Crystal	Space group	System	Theory	Remark	Result	measured
CrRh4	I4/m	(110) surface, 4.2 Å film	PBEsol+DMFT	-	largest lasting moment of a d shell in the paramagnet 2.549 μB; largest instantaneous moment of a d shell 3.105 μB	-
MnRhP (001) surface	Pnma, no. 62	7.0 Å film	GGA-PBEsol	-	work function 4.47 eV	-
Cs5CuO2Te	P4/mmm, no. 123	-	r2SCAN+D3(BJ)-ATM	-	calculated widest gap near the Fermi level 0.935 eV; calculated gap between filled and empty levels 0.935 eV	-
RuWO5 (100) surface	Pmma, no. 51	7.7 Å film	GGA-PBEsol	-	surface energy 0.89 J/m²	-
Sc4SnC2Se	P-6m2, no. 187	neutral Se-on-Sn antisite, 32-atom cell	AM05	-	density of states within about 0.4 eV of the Fermi level 0.240 states/eV per atom	-
SrPuO4	R-3m, no. 166	Ta replacing Pu, 14.3% Ta	GGA-PBEsol	-	lattice constant c 18.07 Å; mean distance from the doped site to its 2 nearest neighbours 1.939 Å; change in volume per atom 0.792 %	-
delafossite AgAlO2 (10-10) surface	R-3m, no. 166	5.8 Å film	r2SCAN+rVV10	-	work function 5.77 eV	-
PdPtSn	P31m, no. 157	neutral interstitial C atom, 27-atom cell	r²SCAN	-	largest shift of a host atom 0.206 Å	-
MnAu2Ag6 (001) surface	C2/m, no. 12	12.1 Å film	r²SCAN	-	mean distance to the nearest neighbour 2.823 Å; distance between the film's outermost nuclei 10.17 Å; shortest distance between two atoms 2.768 Å	-
FePd7	I4/mmm, no. 139	neutral Fe-on-Pd antisite (next to 4 Fe and 8 Pd), 32-atom cell	BEEF-vdW	-	density of states within about 0.4 eV of the Fermi level 1.028 states/eV per atom; spin polarisation near the Fermi level -26.00 %; net spin moment of the cell 23.9 μB; largest spin moment on one atom 3.223 μB	-
Ta4CuTe4Se4	F-43m, no. 216	neutral Se-site vacancy, 52-atom cell	TM	-	density of states within about 0.4 eV of the Fermi level 0.646 states/eV per atom	-
PtAu (100) surface	Cmmm, no. 65	8.3 Å film	r2SCAN+SOC	doubtful	density of states within about 0.2 eV of the Fermi level 0.862 states/eV per atom	-
Hf2GaC (11-20) surface	P63/mmc, no. 194	4.9 Å film	GGA-PBEsol	-	density of states within about 0.2 eV of the Fermi level 0.778 states/eV per atom	-
Zn2Ga2Al3 (100) surface	C2/m, no. 12	22.8 Å film	GGA-PBEsol	-	surface energy 0.88 J/m²	-
ScTlGeCl6	-	(11-20) film, about 10 Å thick (on the ordered crystal's own axes), with I for the outermost Cl	vdW-DF3-opt2	-	ionization potential 6.70 eV	-
ordered Sn0.25Ge1.75Te	Cm, no. 8	-	rVV10	-	density 5.211 g/cm³; mean distance to the nearest neighbour 2.604 Å; lattice constant a 8.617 Å; lattice constant b 8.341 Å; lattice constant c 10.32 Å; β of the conventional cell 102.2 °	-
ordered LaCd0.5Zn0.5AsO	P-4m2, no. 115	-	r2SCAN0	-	calculated widest gap near the Fermi level 2.574 eV; calculated gap between filled and empty levels 2.574 eV	-
Sc2CrO6	I-42m, no. 121	-	r²SCAN	-	onset of strong absorption (10 per μm) 2.699 eV; reflectance at 589 nm 21.82 %; refractive index at 589 nm 2.753; extinction coefficient at 589 nm 0.000; refractive index at 193 nm 2.240; extinction coefficient at 193 nm 0.920	-
CaAgCuSi2	-	slab model of the (100) surface, about 8 Å thick	GGA-PBEsol	-	calculated band gap 0.00 eV	-
Pu	Fddd, no. 70	-	TM	-	density of states within about 0.2 eV of the Fermi level 2.071 states/eV per atom; mean Fermi velocity 2.479 10⁵ m/s	-
Pd3Zn2Al2	R-3m, no. 166	-	GGA-PBEsol	-	density of states within about 0.2 eV of the Fermi level 0.256 states/eV per atom	-
LaYMg6	P4/mmm, no. 123	-	SevenNet-0 (machine-learned potential)	-	energy of formation -0.09 eV per atom	-
ordered Cd0.4Zn0.6S0.8Se0.2	I-4m2, no. 119	-	GGA-PBEsol	-	energy of formation -0.69 eV per atom	-
Sc4Rh2NiGa	R-3m, no. 166	-	PET-OMat-S (machine-learned potential)	-	energy of formation -0.74 eV per atom	-
Ag2CuVTe4	P-42m	-	r²SCAN	-	median energy of the optical transitions 2.993 eV	-
TiCr2TeS5	Cm, no. 8	-	HISS	-	calculated band gap 0.00 eV	-
NbMo2SiC4	P3m1, no. 156	As replacing C (next to 3 Nb and 1 Si), 1 in 16	r²SCAN	-	density of states within about 0.4 eV of the Fermi level 0.476 states/eV per atom	-
Fe8Pt (100) surface	I4/mmm, no. 139	12.8 Å film	vdW-DF2	doubtful: it includes the strain energy of another functional's geometry	surface energy 1.80 J/m²	-
ordered Sc0.2Al0.8N	I-4m2, no. 119	-	DD-r2SCANH	-	calculated widest gap near the Fermi level 4.598 eV; calculated gap between filled and empty levels 4.598 eV	Sc0.2Al0.8N (alloy, P63mc): band gap = 5.0 eV (film, absorption edge from spectroscopic ellipsometry)
Ra2PbTeO6 (110) surface	Fm-3m, no. 225	9.2 Å film	GGA-PBEsol	-	calculated band gap 0.85 eV	-
NiCu6Zn	P4/mmm, no. 123	-	WC	-	calculated band gap 0.00 eV	-
Ca2ScIn3O8	Cm, no. 8	-	GGA-PBEsol	-	energy of formation -2.40 eV per atom	-